First-principles data

1. rock-salt KCl: PBE0@PBE calculated bandgap 7.32 eV [experimental value: band gap 8.5 eV (NaCl type)]
2. MgCN2 (space group #166), under biaxial strain of +1.2% in the (0001) plane: HSE06@PBE calculated bandgap 5.18 eV
3. CsNaS (space group #129), external pressure of 0.5 GPa: DFT-PBEsol calculated bandgap 2.61 eV
4. Na2Te (space group #225), uniaxial [110] strain of +0.8%: DFT-PBE calculated bandgap 1.84 eV
5. CaAl2Si2-type BaCd2As2 (space group #164): DFT-HSE06 calculated bandgap 1.10 eV [experimental value: band gap 0.73 eV (powder, photoluminescence)]
6. rock-salt BaTe, under biaxial strain of +2% in the (001) plane: revPBE calculated bandgap 1.48 eV
7. rock-salt TaC, external pressure of 2 GPa: DFT-PBE calculated bandgap 0.00 eV
8. BeTe (space group F-43m), at 1.5 GPa: HSEsol calculated bandgap 2.49 eV [experimental value: BeTe (F-43m) at ambient pressure: band gap 2.8 eV (indirect)]
9. half-Heusler ScNiSb (space group #216): LDA (VWN) calculated bandgap 0.28 eV [experimental value: band gap 0.38 eV (Arrhenius fit of resistivity)]
10. CaZn3O4 (space group #215): DFT-PBE calculated bandgap 1.45 eV
11. rock-salt SnAs: PBE+rVV10L calculated bandgap 0.00 eV
12. BaPbF4 (space group #123): DFT-HSE06 calculated bandgap 5.38 eV